With PBE, we obtain for the Li-Rh-Pt-Bi compound LiRhPtBi [#216] a V/N of 17.1 Å³/atom.

Calculations on the Ag-Cu-In compound Ag$_{3}$Cu$_{2}$In [#187] with PBE yield a V/N of 17.0 Å³/atom.

With optB88-vdW, we obtain for CdI2-type HfSe$_{2}$ (-3% biaxial strain in the (0001) plane) a V/N of 24.3 Å³/atom.

Calculations on SiSn [R-3m] with PET-OMat-S (machine-learned potential) yield a V/N of 27.9 Å³/atom.

Calculations on Hg$_{2}$GeSe$_{4}$ [#82] (+1.5% biaxial strain in the (100) plane) with CHGNet 0.3.0+D3(BJ) (machine-learned potential) yield a V/N of 26.6 Å³/atom. In experiments on unstrained Hg2GeSe4 (I-4), the volume is 25.87 Å³/atom (150 K, diffraction).

With r²SCAN, we obtain for calcium beryllium arsenide (CaBe$_{2}$As$_{2}$) [#164] (+1% uniaxial strain along [0001]) a V/N of 17.8 Å³/atom.

With SevenNet-0 (machine-learned potential), we obtain for CuAuSn8 [C222] a V/N of 25.5 Å³/atom.

With PBE, we obtain for the W-Mo compound WMo [#65] a V/N of 16.0 Å³/atom.

With PBEsol, we obtain for Ag2PbSnS4 [C2/m] a V/N of 20.2 Å³/atom.

With PET-OMat-S (machine-learned potential), we obtain for Mo3Ga [Cmmm] a V/N of 15.7 Å³/atom. As measured, Mo3Ga (Pm-3n) has a volume of 15.05 Å³/atom (45 K, diffraction).

With PET-OMat-S (machine-learned potential), we obtain for BC$_{2}$N [#25] a V/N of 5.9 Å³/atom.

Calculations on SnSi$_{2}$Ge$_{3}$ [#8] (Cm order) with PET-OMAD-S (machine-learned potential) yield a V/N of 23.4 Å³/atom.